We ran GGA-PBE on CuPt-ordered GaAs₀.₅Sb₀.₅ (P = 6 GPa) and found that its change in cell volume is -8.799 %.

When the strontium zirconium titanium oxide Sr₂ZrTiO₆ (Amm2) is calculated with GGA-PBE, the average volume per atom is 13.6 Å³ per atom.

We ran GGA-PBEsol on ordered Ga₀.₅Al₀.₅N (P2/m) and found that its crystal density is 4.426 g cm⁻³, its average nearest-neighbor distance is 1.737 Å, its unit cell dimension a is 5.380 Å, its cell length b is 3.108 Å, its c lattice constant is 5.878 Å and its conventional unit cell angle β is 107.8 °.

When ZnSiN₂ (R3m) is calculated with DFT-LDA, the average volume per atom is 10.2 Å³ per atom.

We ran DFT-LDA on Zn₃SeTe₂ (I4̄m2) (-1.2% strain applied along the [001] axis) and found that its hole eff. mass (directional harmonic avg.) is 0.172 m_e.

We ran HSE on SnSiO4 (F-43m) and found that its calculated VBM–CBM gap is 4.87 eV.

When Ag5CoF8 (R-3m) is calculated with r²SCAN, the magnetization M is 0.29 μB per atom.

When HfZrVN3 (Imm2) (-2% biaxial strain in the (001) plane) is calculated with GGA-PBEsol, the density of electronic states g(E) within roughly 0.2 eV on either side of the Fermi level is 0.494 states/eV per atom, the spin polarization near the Fermi level is 14.34 %, the largest on-site spin moment is 0.744 Bohr magnetons, the strain-induced change in total energy is 13.85 meV atom⁻¹ and the ⟨σ∥⟩ (tension positive) is -10.10 GPa.

When HgZnSTe (P4̄m2) is calculated with HSE, the calculated VBM–CBM gap is 0.65 eV.

When the ruthenium molybdenum nitride RuMoN₂ (P4/mmm) is calculated with RPBE, the density of electronic states g(E) within roughly 0.2 eV on either side of the Fermi level is 0.880 states/eV per atom and the mean Fermi speed is 3.231 10⁵ m/s.

We ran MACE-MPA-0 (machine-learned potential) on the strontium hafnium lead oxide Sr₂HfPbO₆ (Fm3̄m) (remark: without LO-TO splitting) and found that its highest Γ-point phonon frequency is 775 cm-1.

When PbSnSbBi (R3m) is calculated with GGA-PBE, the average volume per atom is 34.6 Å³ per atom.

When the indium scandium oxide InScO₃ (P3m1) is calculated with DFT-LDA, the heat of formation is -2.83 eV/atom.

When wurtzite AlSb is calculated with GW (G0W0@PBE), the calculated VBM–CBM gap is 1.63 eV. Experiment gives AlSb (phase not stated) a band gap of 1.6 eV (indirect, conduction minimum at X).

When tetragonal BaTiO₃ (P4mm) (+1.8% [110]/[001] shear strain) is calculated with PBE0 (remark: doubtful: the cells may differ in a second way, such as a distortion that only some of them made, so their differences needn't come from the stated change), the calculated VBM–CBM gap is 4.30 eV. Experimentally, BaTiO3 (P4mm) has a band gap of 3.3 eV (n-type).

When wurtzite GaN (P63mc) (+3% biaxial strain in the (0001) plane) is calculated with Stillinger-Weber (force field), the average volume per atom is 11.9 Å³ per atom. Experiment gives unstrained GaN (P63mc) a volume of 11.52 Å³/atom (diffraction).

We ran r²SCAN on MgZnGeSb₂ (P6̄m2) and found that its average volume per atom is 26.4 Å³ per atom.

We ran WC on the Ni-Al compound NiAl₂ (Immm) and found that its density of electronic states g(E) within roughly 0.2 eV on either side of the Fermi level is 0.264 states/eV per atom and its mean Fermi speed is 7.750 10⁵ m/s.

When Cs2ZrBr3I3 (R3m) is calculated with TPSS, the average volume per atom is 45.5 Å³ per atom.

We ran GGA-PBE on the magnesium zirconium oxide MgZrO₃ (C2/m) and found that its heat of formation is -2.97 eV/atom.

When simple cubic Si is calculated with GGA-PBE (remark: doubtful), the density of electronic states g(E) within roughly 0.4 eV on either side of the Fermi level is 0.437 states/eV per atom.

We ran SevenNet-l3i5 (machine-learned potential) on Mn3Ga (P21/m) (+1% biaxial strain in the (010) plane) (remark: doubtful) and found that its strain-induced change in total energy is 1.922 meV atom⁻¹ and its ⟨σ∥⟩ (tension positive) is 2.488 GPa.

We ran GGA-PBEsol on Ga5Al3N8 (Cm) (-2% uniaxial strain along [001]) and found that its hole eff. mass (directional harmonic avg.) is 0.586 m_e, its strain-induced change in total energy is 3.528 meV atom⁻¹ and its tension-positive uniaxial stress is -4.996 GPa.

When V2SbO6 (P42nm) is calculated with PBE+U, the unit cell dimension a is 4.625 Å and the c lattice constant is 9.337 Å.